Calculated properties

AgZnGaTe3 (space group Cm) was studied in r²SCAN, where its largest eigenvalue of κ_lat (r2SCAN, phonon BTE, T = 300 K) equals 3.56 W m⁻¹ K⁻¹.
BaAg2Zn3 (space group Cmcm) was studied in r²SCAN, where its average volume per atom equals 21 Å³ per atom.
Within r²SCAN, Rh₂Zn₃ (space group I4/mmm) is found to have an average volume per atom of 13 Å³ per atom.
the AgSbTe(2 0 1) surface (space group Pnma) was studied in r²SCAN, where its surface energy σ equals 0.3 J m-2.
ZnNi2O4 (space group I41/a) was studied in r²SCAN+U, where its calculated E_gap equals 0.2 eV.
K₃O₈Ta (space group I-42m) was studied in HSE, where its calculated smallest direct band-gap energy Eg,dir equals 5.55 eV, its calculated band gap with SOC equals 5.40 eV, its volumetric mass density equals 3.78 g cm⁻³ and its E_hull (compound itself excluded from the hull) equals 117 meV atom⁻¹.
Mo₃Ti (space group Immm) was studied in r²SCAN, where its mean imaginary relative permittivity ε″ due to interband transitions in the 800–2500 nm range equals 55.4, its mean absorption cross section per unit volume of a small sphere in water at wavelengths from 700 to 1350 nm equals 3.2 μm² per μm³ and its mean absorption cross section per unit volume of a small sphere in water at wavelengths from 400 to 700 nm equals 10.0 μm² per μm³.
Within r²SCAN, MgTe₃Zn₂ (space group Cmc2₁) (temperature: 300) is found to have a κL along c at room temperature (r2SCAN-BTE) of 13.82 W m⁻¹ K⁻¹.
Bi₂Ga₄O₉ (space group P2₁2₁2) was studied in HSE, where its calculated smallest direct band-gap energy Eg,dir equals 4.23 eV. Experimentally, Bi2Ga4O9 (Pbam) has a band gap of 2.75 eV (powder).
Within r²SCAN, the O₅Ru₂(2 0 -1) surface (space group C2/c) is found to have a vacuum work function of 6.5 eV.
AlO₆Sc₃ (space group Cmc2₁) was studied in r²SCAN, where its r2SCAN-BTE κl ∥ a at room temperature equals 4.64 W m⁻¹ K⁻¹, its BTE-calculated b-direction phonon thermal conductivity κph at room temperature in r2SCAN equals 3.24 W m⁻¹ K⁻¹, its κL along c at room temperature (r2SCAN-BTE) equals 5.76 W m⁻¹ K⁻¹, its Λ50 at room temperature (phonon BTE, r2SCAN) equals 17.5 nm, its r2SCAN-BTE orientationally averaged lattice thermal conductivity at room temperature in the isotopically pure limit equals 4.55 W m⁻¹ K⁻¹ and its Γ_4ph/Γ_total of heat-carrying phonons at room temperature (r2SCAN, BTE) equals 7.4 %.
Within r²SCAN, GaPt₆Zr (space group P4/mmm) is found to have a bulk modulus K of 237 GPa.
Ca5(BO3)3F (space group Cm) was studied in r²SCANh, where its calculated smallest direct band-gap energy Eg,dir equals 5.78 eV, its volumetric mass density equals 2.92 g cm⁻³ and its E_hull (compound itself excluded from the hull) equals 5 meV atom⁻¹.
Within the bands' velocities (r²SCAN, with PBEsol's spin-orbit correction), Nb₅W₃ (space group Im-3m) (spin-orbit: if heavy) is found to have a plasma energy ħω_p calculated with r2SCAN, including any SOC shift of 7.99 eV.
Within r²SCAN's bands fitted to HSE06's (with spin-orbit coupling), TlBr2 (space group Pnna) is found to have a HSE06 band gap of the underlying bands, including spin–orbit coupling of 2.78 eV.
Within r²SCAN, with independent particles, Al₂V (space group I4₁/amd) (gap: HSE06) is found to have an absorber thickness for OD = 3 at λ = 193 nm of 34 nm, a Re(ñ) of the film at 193 nm of 1.75 and a film extinction coefficient at 193 nm of 3.12.
Within r²SCAN+rVV10, the HgMg₂S₄Zn(1 0 2) surface (space group I-42m) is found to have a surface energy σ of 0.6 J m-2.
MgN₄Ti₃ (space group Cmmm) was studied in r²SCAN, where its volumetric mass density equals 4.84 g cm⁻³, its E_hull (compound itself excluded from the hull) equals -3 meV atom⁻¹ and its N(EF) equals 0.31 per eV per atom.
Within DD-r²SCANH with spin-orbit coupling, SrIn2O4 (space group Pnma) is found to have a smallest vertical gap relative to the band gap Eg, both from DD-r2SCANH of 0.06 eV.
AsCdInS (space group R3m) was studied in r²SCAN, where its average volume per atom equals 27 Å³ per atom.
Within r²SCAN+rVV10, layered monoclinic GeS₂ is found to have a volumetric mass density of 2.93 g cm⁻³, an E_hull (compound itself excluded from the hull) of 8 meV atom⁻¹ and a cohesive energy per atom of 3.80 eV atom⁻¹. Experiment gives GeS2 (P21/c) a density of 2.935 g/cm³ (α (high-temperature form)). Experiment gives GeS2 (phase not stated) a cohesive energy of 3.63 eV per atom (heats of formation).
Within r²SCAN, CaCu₇O₁₂ (space group Im-3) is found to have a volumetric mass density of 5.99 g cm⁻³, an E_hull (compound itself excluded from the hull) of 59 meV atom⁻¹, a cohesive energy per atom of 4.03 eV atom⁻¹ and a N(EF) of 0.41 per eV per atom.
V3AsN (space group Cmcm) was studied in r²SCAN, where its largest site-resolved magnetic moment equals 0.93 Bohr magnetons, its volume magnetization μ0M equals 0.00 T, its magnitude of the spin polarisation of the Fermi-level density of states equals 0.00 % and its E(lowest non-FM order) − E(FM) equals -15 meV per magnetic atom.
B2 AlNi was studied in r²SCAN, where its minimum plasma energy ħω_p over all directions equals 7.35 eV, its highest Drude plasma frequency along any direction equals 7.35 eV, its ωp,a equals 7.35 eV, its ωp,b equals 7.35 eV, its ħω_p,c equals 7.35 eV and its square root of the Fermi-surface average of v_F² equals 7.84 10⁵ m/s.
Within r²SCAN+rVV10, Cl₂GeLa₂ (space group P-3m1) is found to have a r2SCAN-BTE κl ∥ a at room temperature of 3.12 W m⁻¹ K⁻¹, a BTE-calculated b-direction phonon thermal conductivity κph at room temperature in r2SCAN of 3.12 W m⁻¹ K⁻¹, a κL along c at room temperature (r2SCAN-BTE) of 1.84 W m⁻¹ K⁻¹, a Λ50 at room temperature (phonon BTE, r2SCAN) of 13.9 nm, a r2SCAN-BTE orientationally averaged lattice thermal conductivity at room temperature in the isotopically pure limit of 2.72 W m⁻¹ K⁻¹ and a Γ_4ph/Γ_total of heat-carrying phonons at room temperature (r2SCAN, BTE) of 11.0 %.
O₂Rb₂Sn (space group P2₁2₁2₁) was studied in r²SCAN+rVV10, where its modulus of rigidity (G) equals 16 GPa and its Young's modulus E equals 39 GPa.
Within r²SCANh, BaO₃Zn₂ (space group Cmc2₁) is found to have a calculated E_gap of 3.3 eV.
AsLaO₄ (space group I4₁/amd) (temperature: 300) was studied in r²SCAN, where its κL along c at room temperature (r2SCAN-BTE) equals 11.66 W m⁻¹ K⁻¹.
Cu₂HgS₃SiTe (space group Cm) was studied in r²SCAN+rVV10, where its volumetric mass density equals 5.74 g cm⁻³, its E_hull (compound itself excluded from the hull) equals 85 meV atom⁻¹ and its cohesive energy per atom equals 3.57 eV atom⁻¹.
AlIn₇P₈ (space group F-43m) was studied in TASK, where its calculated E_gap equals 2.2 eV.
Within HSE, BrCdS₂Sb (space group C2/m) is found to have a calculated E_gap of 2.3 eV.
Within r²SCAN+rVV10, the monoclinic Ba₂O₄Ti(1 1 0) surface is found to have a surface energy σ of 0.8 J m-2.